Calculated properties

crystal	measured	theory	incompressibility [GPa]
spinel cobalt(II,III) oxide	bulk modulus = 190.5 GPa (polycrystal, 295 K, resonant ultrasound spectroscopy)	PET-OMat-S (machine-learned potential)	192